Computed values

TiSn$_2$S$_5$Se in P3m1, No. 156, uniaxial strain ∥ [0001]: +0.75%
functional: LDA
atomic volume: 21.2 Å³/atom

Na$_3$Ag$_2$F$_5$ in Immm, No. 71, uniaxial strain ∥ [001]: +1%
functional: PET-MAD-S 1.6 (machine-learned potential)
atomic volume: 13.5 Å³/atom

CaZn2 in Imma
functional: PBE+D3
atomic volume: 20.5 Å³/atom

C15 CaAl$_2$
functional: PBEsol+D3
atomic volume: 20.5 Å³/atom
experimental value: volume = 21.49 Å³/atom (diffraction)

VCl2I2 in Cmmm
functional: PET-OMat-S+D3(BJ) (machine-learned potential)
atomic volume: 27.9 Å³/atom

LiTlCl$_3$ in Fm$\bar{3}$m, No. 225
functional: LDA
atomic volume: 31.1 Å³/atom

paratellurite (TeO$_2$), uniaxial strain ∥ [110]: -3.6%
functional: PET-OMAD-S (machine-learned potential)
atomic volume: 14.0 Å³/atom
experimental value: unstrained TeO2 (P41212): volume = 14.66 Å³/atom (diffraction)

Hg5S4Se in I-4m2
functional: r2SCAN
atomic volume: 26.9 Å³/atom

Zr3GeO8 in Cmmm
functional: r2SCAN
atomic volume: 12.0 Å³/atom
experimental value: Zr3GeO8 (I-42m): volume = 10.91 Å³/atom (diffraction)

thortveitite-type In$_2$Ge$_2$O$_7$, under 10 GPa
functional: PET-OMAD-S (machine-learned potential)
atomic volume: 12.1 Å³/atom
experimental value: In2Ge2O7 (C2/m) at ambient pressure: volume = 12.73 Å³/atom (300 K, diffraction)

Ti2PdAu in Pmm2, +0.75% uniaxial strain along [001]
functional: PBE
atomic volume: 16.4 Å³/atom

Ta$_3$NbO$_{10}$ in Amm2, No. 38, +0.8% isotropic strain within the (001) plane
functional: PBEsol
atomic volume: 17.5 Å³/atom

NaCl-type SmO, under 3 GPa
functional: PBE
atomic volume: 15.5 Å³/atom
experimental value: SmO (Fm-3m) at ambient pressure: volume = 15.52 Å³/atom (diffraction)

SnGe$_9$ in Imm2, No. 44
functional: CHGNet 0.3.0 (machine-learned potential)
atomic volume: 25.0 Å³/atom

B2 MgLi
functional: PBEsol
atomic volume: 19.9 Å³/atom

VNb$_2$TaO$_8$ in Cmm2, No. 35, -1.5% isotropic strain within the (001) plane
functional: r2SCAN
atomic volume: 11.4 Å³/atom

rhombohedral BiAlO$_3$ in R3c, No. 161
functional: r2SCAN+D4
atomic volume: 10.9 Å³/atom

ZrGeO$_4$ in Cmmm, No. 65, under 4.5 GPa
functional: PW91
atomic volume: 11.2 Å³/atom
experimental value: ZrGeO4 (I41/a) at ambient pressure: volume = 10.41 Å³/atom (diffraction)

Fe$_6$ZnGe in P2/m, No. 10
functional: MACE-MPA-0 (machine-learned potential)
atomic volume: 12.5 Å³/atom

Na$_3$LiFeO$_3$ in Cc, No. 9
functional: PBE+U
atomic volume: 14.1 Å³/atom

V$_4$AlSe$_8$ in F$\bar{4}$3m, No. 216
functional: SevenNet-0 (machine-learned potential)
atomic volume: 20.9 Å³/atom

PbTi2SnO6 in P4/mmm
functional: PBEsol
atomic volume: 11.9 Å³/atom

Pb2HfTiO6 in P4mm, -0.75% biaxial strain in the (100) plane
functional: r2SCAN
atomic volume: 13.4 Å³/atom

In$_8$PAs$_7$ in R3, No. 146
functional: PBE
atomic volume: 26.7 Å³/atom